MgZnO2 [Pmn21, #31], under biaxial strain of -2% in the (001) plane; DFT-PBE; hole mass (harmonic mean over directions) 0.848 m_e; energy relative to the unstrained cell 6.014 meV/atom; mean in-plane stress, positive in tension -3.979 GPa
anatase TiO2 [I41/amd, #141], under biaxial strain of +1% in the (110) plane; GFN1-xTB (tight binding) (remark: doubtful); electron effective mass 1.07 electron masses; vs measured: unstrained TiO2 (anatase, I41/amd): electron mass 1 m_e (smallest effective mass, slightly oxygen-deficient)
GaN [P-6m2, #187]; GW (G0W0 from PBE); theoretical band gap 2.23 eV; vs measured: GaN (hexagonal (C6v)): band gap 3.5 eV (single crystal, direct)
rock-salt CaTe, under uniaxial strain of -1% in the [001] direction; WC; energy relative to the unstrained cell 0.925 meV/atom; uniaxial stress, positive in tension -0.960 GPa
GaAlN2 [P4/mmm, #123]; DFT-PBE; volume 9.1 Å³ per atom
WC-type MoN [P-6m2, #187], under biaxial strain of +1.6% in the (0001) plane; DFT (LDA) (remark: without LO-TO splitting); highest zone-center phonon 515 cm⁻¹
In2GaAlN4 [P3m1, #156], biaxially strained by +1.5% in the (11-20) plane, cell otherwise fixed; DFT-PBE; mean distance to the nearest neighbour 2.011 Å; shortest distance from In to its first shell of neighbours 2.138 Å; longest distance from In to its first shell of neighbours 2.237 Å
GaIn2As3 [P3m1, #156]; DFT-r2SCAN; volume 26.6 Å³ per atom
BaNCOCl [P21/m, #11]; DFT-PBE; lowest optical phonon at the zone centre (negative if imaginary) 55.84 cm⁻¹; mean electronic relative permittivity 2.954; long-wavelength refractive index (mean over directions) 1.719
BaAlSi [P-6m2, #187], under biaxial strain of -1.5% in the (0001) plane; DFT-PBEsol; volume 26.3 Å³ per atom
tetragonal BiOBr, under biaxial strain of +2.4% in the (001) plane; GW (G0W0 from LDA); theoretical band gap 2.98 eV; vs measured: unstrained BiOBr (P4/nmm): band gap 2.6 eV (approximate value)
Al3GaO6 [Cm], -4.5% biaxial strain in the (010) plane, other dimensions held; PET-MAD-S 1.6 (machine-learned potential); lowest optical phonon at the zone centre (negative if imaginary) 167.1 cm⁻¹
BiS [Fm-3m, #225]; DFT-PBEsol; volume 25.7 Å³ per atom
In2GaAlSb4 [R3m, #160]; DFT-PBEsol; elastic constant C44 21.26 GPa; Poisson's ratio (Hill average) 0.284; Vickers hardness (empirical estimate) 3.575 GPa; longitudinal speed of sound in a polycrystal 3.842 km/s; transverse speed of sound in a polycrystal 2.111 km/s; elastic Debye temperature 221.2 K
SnSi3C4 [P-43m, #215], under uniaxial strain of -3.6% in the [111] direction, other dimensions fixed; DFT-PBEsol; theoretical band gap 1.55 eV
TaVN2 [P3m1, #156], under uniaxial strain of -2% in the [0001] direction; DFT-PBEsol; theoretical band gap 0.00 eV
TaMoS2Se2 [P3m1, #156], under biaxial strain of +3% in the (0001) plane; optB88-vdW; theoretical band gap 0.00 eV
SnPtTe4, sheet; HSE03 (remark: doubtful: the gap is so narrow that the bands may be crossed or inverted); theoretical band gap 0.14 eV
ZrAgTeSe [R3m]; LAK; density of states within about 0.2 eV of the Fermi level 0.540 states/eV per atom; mean Fermi velocity 3.974 10⁵ m/s
LaYAl2O6 [P-3m1, #164]; MACE-MPA-0 (machine-learned potential) (remark: without LO-TO splitting); highest zone-center phonon 840 cm⁻¹
In3AlP2As2 [R3m], +1.5% uniaxial strain along [1-100]; DFT-PBE; lattice constant a 4.255 Å; lattice constant c 41.19 Å; density 4.545 g/cm³; mean distance to the nearest neighbour 2.548 Å; shortest distance from In to its first shell of neighbours 2.574 Å; longest distance from In to its first shell of neighbours 2.685 Å
KO3Cl [R3m, #160], with the lattice vectors of KO3Br; DFT-PBE; mean distance to the nearest neighbour 1.794 Å; mean distance from the Cl site to its 3 nearest neighbours 1.512 Å
TiSi4C5 [R3m, #160], under biaxial strain of -2% in the (0001) plane; GFN1-xTB (tight binding); hole mass (harmonic mean over directions) 1.269 m_e; energy relative to the unstrained cell 13.01 meV/atom; mean in-plane stress, positive in tension -9.476 GPa
In2NP [P3m1, #156]; DFT-PBE; volume 20.9 Å³ per atom
In4Ga4P5As3 [Cm, #8], under uniaxial strain of +1.6% in the [010] direction; DFT-PBE; energy relative to the unstrained cell 1.740 meV/atom; uniaxial stress, positive in tension 1.443 GPa
SiO2 [Pna21, #33], under biaxial strain of -3% in the (001) plane; DFT-PBE; volume 14.6 Å³ per atom; vs measured: unstrained SiO2 (P3221): volume 12.55 Å³/atom (diffraction)
Li2IrOsO6 [R-3, #148], under biaxial strain of -2% in the (0001) plane; SevenNet-0 (machine-learned potential); energy relative to the unstrained cell 3.979 meV/atom; mean in-plane stress, positive in tension -3.109 GPa
B1 InN; MACE-MPA-0 (machine-learned potential); bulk modulus 171 GPa; vs measured: bulk modulus 170 GPa
PtIr3GeSi3 [Pm, #6]; DFT-PBEsol; density of states within about 0.2 eV of the Fermi level 0.253 states/eV per atom
Sn4Si4C5Ge3 [Pm, #6]; optB86b-vdW; theoretical band gap 0.00 eV
B6P [R-3m, #166]; PET-OMAD-S+D3(BJ) (machine-learned potential); volume 8.5 Å³ per atom
diamond cubic Si; PET-OMat-S (machine-learned potential); volume 20.4 Å³ per atom; vs measured: volume 20.02 Å³/atom (298 K, diffraction)